When IrSm2LiO6 (space group P2_1/c) is calculated with r²SCAN (remark: 4f moments left out), the highest magnetic moment on any atom is 0.81 μB, the volume magnetization μ0M is 0.00 T and the E(lowest non-FM order) − E(FM) is -6 meV per magnetic atom. When Mo2MnO7 (space group R-3) is calculated with PBE+U (remark: the magnetic order is undecided), the highest magnetic moment on any atom is 4.25 μB, the volume magnetization μ0M is 0.00 T and the E(lowest non-FM order) − E(FM) is 0.0 meV per magnetic atom. When WAlO4 (space group C2/m) is calculated with r2SCANh, the highest magnetic moment on any atom is 0.35 μB, the volume magnetization μ0M is 0.00 T and the E(lowest non-FM order) − E(FM) is -13.7 meV per magnetic atom. We ran r²SCAN on FeBiO4 (space group P2/c) and found that its highest magnetic moment on any atom is 3.79 μB, its volume magnetization μ0M is 0.00 T, its abs(P(EF)) is 0.0 % and its E(lowest non-FM order) − E(FM) is -111 meV per magnetic atom. We ran r²SCAN on LiEu4InN2 (space group P-6m2) and found that its highest magnetic moment on any atom is 6.61 μB, its volume magnetization μ0M is 1.70 T, its abs(P(EF)) is 78 % and its E(lowest non-FM order) − E(FM) is 11 meV per magnetic atom. We ran r²SCAN on VLaBaKO5 (space group P4/n) and found that its highest magnetic moment on any atom is 0.70 μB, its volume magnetization μ0M is 0.00 T and its E(lowest non-FM order) − E(FM) is -1 meV per magnetic atom. When Co4Se3S5 (space group R3) is calculated with r²SCAN, the highest magnetic moment on any atom is 1.13 μB, the volume magnetization μ0M is 0.26 T, the abs(P(EF)) is 100 % and the E(lowest non-FM order) − E(FM) is 81 meV per magnetic atom. When Al3Rh4Fe (space group I4/mmm) is calculated with r²SCAN, the highest magnetic moment on any atom is 3.40 μB, the volume magnetization μ0M is 0.00 T, the abs(P(EF)) is 0.0 % and the E(lowest non-FM order) − E(FM) is -49 meV per magnetic atom. We ran r2SCAN+U on Co4CaO5 (space group P2_1) and found that its highest magnetic moment on any atom is 2.46 μB, its volume magnetization μ0M is 0.00 T and its E(lowest non-FM order) − E(FM) is -44 meV per magnetic atom. We ran HSE on WCoBa2O6 (space group Fm-3m) and found that its highest magnetic moment on any atom is 2.66 μB and its volume magnetization μ0M is 0.00 T. In experiments on WCoBa2O6 (Fm-3m), the ordered moment is 2 μB (for Co, at 2 K, by neutron diffraction, on a powder) and the saturation moment per atom is 0.21 μB (in a saturating field, 1.6 K, pulsed-field magnetization). We ran r2SCANh on double perovskite Ba2MnWO6 (space group Fm-3m) and found that its highest magnetic moment on any atom is 4.23 μB and its volume magnetization μ0M is 0.00 T. Experiment gives Ba2MnWO6 (Fm-3m) an ordered moment of 4.5 μB (cubic double perovskite, for Mn, 2 K, neutron powder diffraction). When Sn2Gd (space group Cmcm) is calculated with r²SCAN, the highest magnetic moment on any atom is 7.18 μB, the volume magnetization μ0M is 0.00 T, the abs(P(EF)) is 0.0 % and the E(lowest non-FM order) − E(FM) is -15 meV per magnetic atom. We ran r²SCAN on KBaRe2O6 (space group Fm-3m) and found that its highest magnetic moment on any atom is 0.79 μB, its volume magnetization μ0M is 0.00 T, its abs(P(EF)) is 0.0 % and its E(lowest non-FM order) − E(FM) is -128.5 meV per magnetic atom. We ran r²SCAN on Cs2NiAs2 (space group I4/mmm) (remark: the magnetic order is undecided) and found that its highest magnetic moment on any atom is 0.26 μB, its volume magnetization μ0M is 0.00 T, its abs(P(EF)) is 0.0 % and its E(lowest non-FM order) − E(FM) is -3 meV per magnetic atom. When Pb4Fe3O8 (space group Amm2) is calculated with r2SCAN+U, the highest magnetic moment on any atom is 3.87 μB, the volume magnetization μ0M is 0.05 T and the E(lowest non-FM order) − E(FM) is -172.3 meV per magnetic atom. We ran r²SCAN on Al9Co2Eu (space group P6/mmm) and found that its highest magnetic moment on any atom is 6.92 μB, its volume magnetization μ0M is 0.40 T, its abs(P(EF)) is 23 % and its E(lowest non-FM order) − E(FM) is 0.0 meV per magnetic atom. When Zn2CuCs2Se4 (space group Ibam) is calculated with r2SCAN+rVV10, the highest magnetic moment on any atom is 0.30 μB, the volume magnetization μ0M is 0.00 T and the E(lowest non-FM order) − E(FM) is -34 meV per magnetic atom. When Cr2CuNaS4 (space group Ima2) is calculated with r²SCAN, the highest magnetic moment on any atom is 2.85 μB, the volume magnetization μ0M is 0.52 T and the E(lowest non-FM order) − E(FM) is 5.7 meV per magnetic atom. When MnLiSb (space group P4/nmm) is calculated with r2SCAN+rVV10, the highest magnetic moment on any atom is 4.21 μB, the volume magnetization μ0M is 0.00 T and the E(lowest non-FM order) − E(FM) is -305 meV per magnetic atom. When MoCuK2F6 (space group P2_1/c) is calculated with r2SCAN+U (remark: the magnetic order is undecided), the highest magnetic moment on any atom is 1.74 μB, the volume magnetization μ0M is 0.23 T and the E(lowest non-FM order) − E(FM) is 0.0 meV per magnetic atom. We ran r²SCAN on Na7Gd3O10 (space group P-3m1) and found that its highest magnetic moment on any atom is 6.86 μB, its volume magnetization μ0M is 0.00 T and its E(lowest non-FM order) − E(FM) is -4.7 meV per magnetic atom. We ran r2SCAN+U on MnSO3·H2O (space group C2) and found that its highest magnetic moment on any atom is 4.25 μB, its volume magnetization μ0M is 0.00 T and its E(lowest non-FM order) − E(FM) is -6 meV per magnetic atom. We ran r2SCAN+U on MnNiBi2O6 (space group P2_1/c) and found that its highest magnetic moment on any atom is 2.73 μB, its volume magnetization μ0M is 0.50 T and its E(lowest non-FM order) − E(FM) is 7 meV per magnetic atom. As measured, MnNiBi2O6 (C2) has a saturation moment per atom of 0.4 μB (bulk). When Be2Mn3N (space group C2/m) is calculated with r2SCAN+rVV10, the highest magnetic moment on any atom is 3.65 μB, the volume magnetization μ0M is 0.00 T, the abs(P(EF)) is 0.0 % and the E(lowest non-FM order) − E(FM) is -141.1 meV per magnetic atom. When AlLaI (space group P-3m1) is calculated with r2SCAN+rVV10, the highest magnetic moment on any atom is 0.06 μB, the volume magnetization μ0M is 0.02 T and the abs(P(EF)) is 18 %. When Ti2FeNaO6 (space group Amm2) is calculated with r²SCAN, the highest magnetic moment on any atom is 3.60 μB, the volume magnetization μ0M is 0.00 T and the E(lowest non-FM order) − E(FM) is -224 meV per magnetic atom. When Al3NiCo3Mn (space group R-3m) is calculated with GGA-PBE, the highest magnetic moment on any atom is 2.84 μB, the volume magnetization μ0M is 0.61 T, the abs(P(EF)) is 74 % and the E(lowest non-FM order) − E(FM) is 38 meV per magnetic atom. We ran GGA-PBE on EuLiSb (space group Pnma) and found that its highest magnetic moment on any atom is 6.84 μB, its volume magnetization μ0M is 1.05 T, its abs(P(EF)) is 100 % and its E(lowest non-FM order) − E(FM) is 19 meV per magnetic atom. We ran HSE on WFeBa2O6 (space group P4mm) and found that its highest magnetic moment on any atom is 3.37 μB, its volume magnetization μ0M is 0.00 T and its E(lowest non-FM order) − E(FM) is -89 meV per magnetic atom. In the lab, WFeBa2O6 (I4/m) shows an ordered moment of 3.49 μB (for Fe, 10 K, neutron powder diffraction). When IrVO4 (space group P-421m) is calculated with r2SCAN+rVV10, the highest magnetic moment on any atom is 0.41 μB, the volume magnetization μ0M is 0.00 T, the abs(P(EF)) is 96 % and the E(lowest non-FM order) − E(FM) is -33 meV per magnetic atom. We ran r²SCAN on CeBr3 (space group P6_3/m) and found that its highest magnetic moment on any atom is 1.00 μB. We ran r²SCAN on Ba2Fe3O6Te (space group Fmm2) and found that its highest magnetic moment on any atom is 3.50 μB, its volume magnetization μ0M is 0.00 T and its E(lowest non-FM order) − E(FM) is -473 meV per magnetic atom.